Simulation summary

As measured, CuInS2 (I-42d) has a bulk modulus of 75 GPa.
Task: estimate the LDA result for CuAu-ordered CuInS2.
Answer: K_0 83 GPa

Q: What does PBEsol give for HfTiAg2 (Pmm2) (3 + 3 superlattice)?
A: The DOS within ~0.4 eV of E_F is 0.579 states/eV per atom.

Q: What does PBEsol give for SrCaAg2AsP (P-3m1) (2 + 2 superlattice)?
A: The K_0 is 62 GPa.

Q: What does r2SCAN give for A15 V3Sn (Pm-3n)?
A: The DOS within ~0.4 eV of E_F is 1.268 states/eV per atom.

Task: estimate the LDA result for Ti8CoIr (P4/m) (m/n superlattice, m = 1, n = 1).
Answer: calculated electronic band gap 0.00 eV

Task: estimate the PBEsol result for Heusler VRu2Si (remark: not the ground state).
Answer: calculated electronic band gap 0.00 eV

Task: estimate the PET-OMat-S (machine-learned potential) result for Ir2GaGe (Pmc2_1) (m/n superlattice, m = 1, n = 1).
Answer: elastic Debye temperature θ_D 284.2 K

Measurements on V2AlC (P63/mmc) find a band gap of 0 eV (MAX phase, a metal, no gap).
Task: estimate the MS2 result for 211 MAX phase V2AlC.
Answer: calculated electronic band gap 0.00 eV

Task: estimate the Stillinger-Weber (force field) result for Zn2Cd2S2SeTe (C2) (1 + 1 superlattice).
Answer: elastic Debye temperature θ_D 286.9 K

Q: What does rVV10 give for an isolated sheet of InSb2Se?
A: The E_form is -0.04 eV per atom.

Measurements on YBiO3 (defective fluorite-type cubic, Fm-3m) find a smallest direct gap of 3.6 eV (film, spectroscopic ellipsometry and optical transmission).
Task: estimate the HSE06 result for YBiO3 (P3m1) (1 + 1 superlattice).
Answer: calculated electronic band gap 3.75 eV

Q: What does PET-MAD-S 1.6 (machine-learned potential) give for Mo4AlRuN2 (P-6m2) (1 + 1 superlattice)?
A: The K_0 is 236 GPa.